First-principles data

formula  space group  case  functional  remark  result  experiment
KNbO3  P4mm  -4.5% uniaxial strain along [001]  HSE06  -  V/N 12.6 Å^3/atom  unstrained KNbO3 (P4mm): volume = 12.98 Å³/atom (diffraction)
Ca2LaTaSe6  R-3  -  optB86b-vdW  -  calculated bandgap energy 0.76 eV  -
Cs6OTeS  P3m1  -  GGA-PBEsol  -  V/N 38.1 Å^3/atom  -
triclinic CdGaAlSTe<sub>2</sub>Se  P1  -  r²SCAN  -  mean nearest-neighbour (NN) distance of tellurium for a coordination number of 3 2.685 Å  -
tetragonal Ba<sub>2</sub>GaO<sub>3</sub>Cl  P4/nmm  -  GGA-PBEsol  -  hole effective mass m<sub>h</sub>* harmonically averaged over directions 1.712 m0; isotropic shear modulus μ (Hill approximation) 37.11 GPa; E<sub>Hill</sub> 94.52 GPa; elastic stiffness coefficient c<sub>11</sub> 125.8 GPa; elastic stiffness coefficient c<sub>12</sub> 82.67 GPa  -
pyrochlore Lu2Zr2O7  Fd-3m  -  r²SCAN  -  V/N 12.8 Å^3/atom  -
ordered In0.25Ga0.25Al0.5P0.5Sb0.5  P2  -  LDA  -  V/N 25.0 Å^3/atom  -
cubic SrAlO<sub>3</sub>  Pm-3m  -  r²SCAN  -  V/N 11.0 Å^3/atom  -
cubic GeO<sub>2</sub>  Pa-3  -  HSE06  -  calculated bandgap energy 3.18 eV  GeO2 (rutile, P42/mnm): band gap = 4.68 eV
CsGaH2  Cmcm  -  TM  -  calculated minimum vertical band gap 0.959 eV  -
orthorhombic CdMg<sub>2</sub>S<sub>2</sub>Se  Imm2  -  PET-OMat-S (machine-learned potential)  -  bulk elastic modulus 50 GPa  -
tetragonal CaPb<sub>2</sub>SnTe<sub>4</sub>  P4/mmm  (001) in-plane biaxial strain of -1.2%  GGA-PBEsol  without LO-TO splitting  ω<sub>max</sub>(Γ) 166 cm^-1  -
CaMg2Au2  I4/mmm  -  AM05  -  V/N 22.0 Å^3/atom  -
InAl2BN4  P-42m  +3% biaxial strain in the (001) plane, other dimensions held  HSE06  -  calculated minimum vertical band gap 2.877 eV  -
monoclinic Al<sub>2</sub>O<sub>3</sub>  C2/m  -  r²SCAN+D3(BJ)  -  calculated minimum vertical band gap 5.565 eV  Al2O3 (R-3c): band gap = 8.8 eV
rhombohedral MgLu<sub>2</sub>GeO<sub>6</sub>  R3  (0001) in-plane biaxial strain of -1.2%  GGA-PBEsol  -  lowest zone-centre optic mode frequency (negative when imaginary) 126.0 cm^-1; average ε<sub>∞</sub> 4.162; orientationally averaged refractive index in the long-wavelength limit 2.040; optical anisotropy Δn (n<sub>e</sub> − n<sub>o</sub>) -0.037  -
monoclinic TiW<sub>2</sub>CN<sub>2</sub>  Cm  -  r²SCAN  -  mass per unit volume 12.57 g cm⁻³; ⟨d<sub>NN</sub>⟩ 2.152 Å; a-axis length 7.500 Å; b 2.873 Å; lattice parameter c 5.719 Å; lattice parameter β (conventional cell) 102.4 deg  -
rhombohedral Hf<sub>3</sub>Te<sub>5</sub>Se  R3  -  optB88-vdW  -  ΔH<sub>f</sub> -1.06 eV/atom  -
hexagonal TaIr<sub>3</sub>  P6<sub>3</sub>/mmc  -  HSE06  -  calculated bandgap energy 0.00 eV  -
orthorhombic Co<sub>2</sub>N  Pnnm  -  BLYP  -  electronic density of states near the Fermi level (within about 0.2 eV) 0.848 states/eV per atom  -
tetragonal InNiSn  P4<sub>2</sub>/mmc  -  PET-OMat-S (machine-learned potential)  -  lowest zone-centre optic mode frequency (negative when imaginary) 23.95 cm^-1  -
orthorhombic Ti<sub>3</sub>MoSi<sub>2</sub>  Fmm2  -  r²SCAN  without LO-TO splitting  ω<sub>max</sub>(Γ) 460 cm^-1  -
tetragonal CaMgIn  P4/nmm  2 GPa  GGA-PBEsol  -  lowest zone-centre optic mode frequency (negative when imaginary) 73.67 cm^-1  -
tetragonal BaLaCuO<sub>4</sub>  I4mm  -  r²SCAN  -  a-axis length 3.910 Å; lattice parameter c 12.84 Å; mass per unit volume 6.835 g cm⁻³; ⟨d<sub>NN</sub>⟩ 2.160 Å; minimum first-shell coordination distance d<sub>min</sub> of Cu 1.958 Å  -
FeCo2Ga  Fm-3m  +1.5% uniaxial strain along [111], other dimensions held  r²SCAN  without LO-TO splitting  ω<sub>max</sub>(Γ) 265 cm^-1  -
trigonal AgNi<sub>2</sub>InSb  P3m1  -  PET-OMat-S (machine-learned potential)  -  ΔH<sub>f</sub> -0.10 eV/atom  -
BaB2SnO6  R-3  -0.5% biaxial strain in the (0001) plane  GGA-PBEsol  -  calculated bandgap energy 3.83 eV  -
LiMgPtAs  F-43m  -  r²SCAN  -  V/N 15.3 Å^3/atom  -
rhombohedral AgRhTe<sub>2</sub>  R-3m  -  MS1  -  V/N 27.1 Å^3/atom  -
Sr5CaAg4Zn2  C2/m  -  GGA-PBEsol  -  electronic density of states near the Fermi level (within about 0.4 eV) 0.738 states/eV per atom; isotropic shear modulus μ (Hill approximation) 16.09 GPa; E<sub>Hill</sub> 41.47 GPa; largest normal-mode wavenumber at the simulation cell's Brillouin-zone center 160.0 cm^-1; ΔH<sub>mix</sub> relative to Ca<sub>3</sub>Ag<sub>2</sub>Zn (Cmmm) and Sr<sub>3</sub>Ag<sub>2</sub>Zn (Cmmm) 7.394 meV atom⁻¹; ν (Hill average) 0.289  -
PdAu2Sn4  R-3m  +1% uniaxial strain along [0001]  r²SCAN+SOC  -  V/N 22.9 Å^3/atom  -
rhombohedral BaTiO<sub>3</sub>  R3m  -  GGA-PBEsol  -  V/N 12.7 Å^3/atom  volume = 12.85 Å³/atom (diffraction)